Calculated properties

r2SCAN meta-GGA run on Pb5CdSn2S8 (Cm) finished: mean distance from the S site to its 6 nearest neighbours = 2.952 Å
DFT-LDA run on CuAu-I-type PtMn finished: net magnetic moment = 0.00 μB per atom
SevenNet-l3i5+D3(BJ) (machine-learned potential) run on MgTiO3 (P4mm) finished: volume = 12.5 Å³ per atom [lab value: MgTiO3 (R-3): volume 10.26 Å³/atom (diffraction)]
HSE06 hybrid DFT run on Ti2P2O9 (P21/c), +0.8% uniaxial strain along [010] finished: longest distance from Ti to its first shell of neighbours = 1.973 Å